Simulation summary

ζ′-SnAu5
functional: PET-MAD-S 1.6 (machine-learned potential)
volume: 18.6 Å³/atom
experiment: volume 17.88 Å³/atom (diffraction)

MgZnO2 (space group P-6m2), +1% biaxial strain in the (0001) plane
functional: DFT (PBEsol)
volume: 11.3 Å³/atom